{"compound": "tetragonal Ta2PbSiGe4", "space_group": "P-42m", "system": "(001) in-plane biaxial strain of +1%", "method": "PBE", "lattice constant a [Å]": 6.053, "lattice constant c [Å]": 5.875, "density [g/cm³]": 6.847, "mean distance to the nearest neighbour [Å]": 2.528, "shortest distance from Pb to its first shell of neighbours [Å]": 2.873, "longest distance from Pb to its first shell of neighbours [Å]": 2.873}
{"compound": "orthorhombic BaCl2", "space_group": "Pnma", "system": "-0.75% biaxial strain in the (100) plane", "measured": "BaCl2 (Pnma): a = 7.878, b = 4.731, c = 9.415 Å (diffraction, on the paper's own axes); unstrained BaCl2 (Pnma): density = 3.7 g/cm³", "method": "PBEsol", "lattice constant a [Å]": 7.839, "lattice constant b [Å]": 4.651, "lattice constant c [Å]": 9.290, "density [g/cm³]": 4.083, "mean distance to the nearest neighbour [Å]": 3.074, "shortest distance from Ba to its first shell of neighbours [Å]": 3.020}
{"compound": "HfZrTi2O8", "space_group": "C222", "method": "PBE", "lattice constant a [Å]": 5.537, "lattice constant b [Å]": 10.21, "lattice constant c [Å]": 5.537, "density [g/cm³]": 5.238, "mean distance to the nearest neighbour [Å]": 1.998}
{"compound": "monoclinic zirconium titanate (ZrTiO4)", "space_group": "P21/m", "measured": "ZrTiO4 (orthorhombic, Pbcn): density = 5.06 g/cm³", "method": "PBEsol", "lattice constant a [Å]": 6.173, "lattice constant b [Å]": 3.621, "lattice constant c [Å]": 6.687, "density [g/cm³]": 4.951, "mean distance to the nearest neighbour [Å]": 1.903, "β of the conventional cell [°]": 114.3}
{"compound": "tetragonal lanthanum oxytelluride (La2O2Te)", "space_group": "I4/mmm", "measured": "a = 4.119, c = 13.085 Å (powder X-ray diffraction)", "method": "PBE", "lattice constant a [Å]": 4.136, "lattice constant c [Å]": 13.19, "density [g/cm³]": 6.437, "mean distance to the nearest neighbour [Å]": 2.632}
{"compound": "rhombohedral HfZr2Nb2N5", "space_group": "R3m", "system": "(0001) in-plane biaxial strain of +1.6%", "method": "r2SCAN", "lattice constant a [Å]": 3.237, "lattice constant c [Å]": 38.33, "density [g/cm³]": 8.834, "mean distance to the nearest neighbour [Å]": 2.247, "shortest distance from N to its first shell of neighbours [Å]": 2.219, "longest distance from N to its first shell of neighbours [Å]": 2.332}
{"compound": "rhombohedral YbGePCl", "space_group": "R3m", "system": "(0001) in-plane biaxial strain of +0.8%", "method": "rev-vdW-DF2", "lattice constant a [Å]": 3.842, "lattice constant c [Å]": 22.55, "density [g/cm³]": 5.395, "mean distance to the nearest neighbour [Å]": 2.618, "shortest distance from Yb to its first shell of neighbours [Å]": 2.690, "longest distance from Yb to its first shell of neighbours [Å]": 2.855}
{"compound": "rhombohedral MgBi2TiO6", "space_group": "R-3", "system": "(0001) in-plane biaxial strain of -1.5%", "method": "PBEsol", "lattice constant a [Å]": 5.551, "lattice constant c [Å]": 13.43, "density [g/cm³]": 8.144, "mean distance to the nearest neighbour [Å]": 2.043, "shortest distance from Ti to its first shell of neighbours [Å]": 1.954, "longest distance from Ti to its first shell of neighbours [Å]": 1.954}
{"compound": "monoclinic MnNiCl2I2", "space_group": "Cm", "system": "uniaxial strain ε = +2.4% along [001]", "method": "rev-vdW-DF2", "lattice constant a [Å]": 12.50, "lattice constant b [Å]": 3.779, "lattice constant c [Å]": 6.710, "density [g/cm³]": 4.663, "mean distance to the nearest neighbour [Å]": 2.574, "shortest distance from Mn to its first shell of neighbours [Å]": 2.526}
{"compound": "monoclinic manganese thiophosphate (MnPS3)", "space_group": "C2/m", "measured": "a = 6.077, b = 10.55, c = 6.805 Å (monoclinic layered, powder XRD, on the paper's own axes)", "method": "r2SCAN+rVV10", "lattice constant a [Å]": 6.024, "lattice constant b [Å]": 10.44, "lattice constant c [Å]": 6.767, "density [g/cm³]": 2.972, "mean distance to the nearest neighbour [Å]": 2.139, "β of the conventional cell [°]": 107.0}
{"compound": "Mo2Se3Te", "space_group": "P3m1", "method": "PBE+D3(BJ)", "lattice constant a [Å]": 3.331, "lattice constant c [Å]": 12.96, "density [g/cm³]": 7.416, "mean distance to the nearest neighbour [Å]": 2.562, "shortest distance from Se to its first shell of neighbours [Å]": 2.528, "longest distance from Se to its first shell of neighbours [Å]": 2.540}
{"compound": "trigonal In2BNAs2", "space_group": "P3m1", "system": "at 4.5 GPa", "method": "PBE", "lattice constant a [Å]": 3.785, "lattice constant c [Å]": 9.571, "density [g/cm³]": 5.654, "mean distance to the nearest neighbour [Å]": 2.209, "mean distance from the B site to its 4 nearest neighbours [Å]": 2.157}
{"compound": "monoclinic Ga3AlN4", "space_group": "Pm", "system": "(001) in-plane biaxial strain of -0.75%", "method": "PBE", "lattice constant a [Å]": 5.155, "lattice constant b [Å]": 3.171, "lattice constant c [Å]": 5.557, "density [g/cm³]": 5.340, "mean distance to the nearest neighbour [Å]": 1.929, "shortest distance from Al to its first shell of neighbours [Å]": 1.901}
{"compound": "MgCNi3", "space_group": "Pm-3m", "measured": "a = 3.812 Å (powder)", "method": "PBEsol", "lattice constant a [Å]": 3.774, "density [g/cm³]": 6.563, "mean distance to the nearest neighbour [Å]": 2.043}
{"compound": "Ga4N2PAs", "space_group": "P3m1", "system": "+0.75% uniaxial strain along [0001]", "method": "PBE", "lattice constant a [Å]": 3.591, "lattice constant c [Å]": 12.01, "density [g/cm³]": 5.112, "mean distance to the nearest neighbour [Å]": 2.134, "shortest distance from N to its first shell of neighbours [Å]": 1.979, "longest distance from N to its first shell of neighbours [Å]": 2.143}
{"compound": "Pd3Ni4", "space_group": "R-3m", "system": "spins ferromagnetic", "method": "PBEsol", "lattice constant a [Å]": 2.625, "lattice constant c [Å]": 43.62, "density [g/cm³]": 10.60, "mean distance to the nearest neighbour [Å]": 2.489}
{"compound": "2H-molybdenum(IV) telluride", "system": "(0001) in-plane biaxial strain of +0.75%", "measured": "unstrained MoTe2 (2H, P63/mmc): a = 3.519, c = 13.964 Å (slightly Te-deficient, MoTe2-x with x 0.01-0.1); unstrained MoTe2 (hexagonal, P63/mmc): density = 7.7 g/cm³ (298 K)", "method": "rev-vdW-DF2", "lattice constant a [Å]": 3.561, "lattice constant c [Å]": 14.01, "density [g/cm³]": 7.581, "mean distance to the nearest neighbour [Å]": 2.736, "shortest distance from Mo to its first shell of neighbours [Å]": 2.736, "longest distance from Mo to its first shell of neighbours [Å]": 2.736}
{"compound": "rhombohedral In2Ga2As3Sb", "space_group": "R3m", "system": "uniaxial strain ε = +1.5% along [0001]", "method": "PBEsol", "lattice constant a [Å]": 4.212, "lattice constant c [Å]": 42.37, "density [g/cm³]": 5.477, "mean distance to the nearest neighbour [Å]": 2.557, "shortest distance from As to its first shell of neighbours [Å]": 2.480, "longest distance from As to its first shell of neighbours [Å]": 2.634}
{"compound": "FePtNi2", "space_group": "Pmma", "system": "+3% biaxial strain in the (100) plane", "method": "PBEsol", "lattice constant a [Å]": 5.135, "lattice constant b [Å]": 3.649, "lattice constant c [Å]": 5.316, "density [g/cm³]": 12.28, "mean distance to the nearest neighbour [Å]": 2.507, "shortest distance from Pt to its first shell of neighbours [Å]": 2.568}
{"compound": "Sn5S2Se3", "space_group": "R-3m", "method": "PBE", "lattice constant a [Å]": 4.224, "lattice constant c [Å]": 51.71, "density [g/cm³]": 5.577, "mean distance to the nearest neighbour [Å]": 2.979}
{"compound": "orthorhombic Ta2NbN3", "space_group": "Imm2", "system": "(001) in-plane biaxial strain of -1.2%", "method": "r2SCAN", "lattice constant a [Å]": 5.758, "lattice constant b [Å]": 8.924, "lattice constant c [Å]": 5.258, "density [g/cm³]": 12.21, "mean distance to the nearest neighbour [Å]": 2.073, "shortest distance from Ta to its first shell of neighbours [Å]": 2.030}
{"compound": "In4N2PAs", "space_group": "I-42m", "method": "r2SCAN", "lattice constant a [Å]": 5.510, "lattice constant c [Å]": 10.96, "density [g/cm³]": 5.923, "mean distance to the nearest neighbour [Å]": 2.319}
{"compound": "trigonal HgCd3S3Se", "space_group": "P3m1", "method": "PBE", "lattice constant a [Å]": 4.254, "lattice constant c [Å]": 13.90, "density [g/cm³]": 5.435, "mean distance to the nearest neighbour [Å]": 2.592}
{"compound": "hexagonal Ir3Co3Al2", "space_group": "P-6m2", "method": "PBEsol", "lattice constant a [Å]": 5.337, "lattice constant c [Å]": 4.107, "density [g/cm³]": 13.24, "mean distance to the nearest neighbour [Å]": 2.563}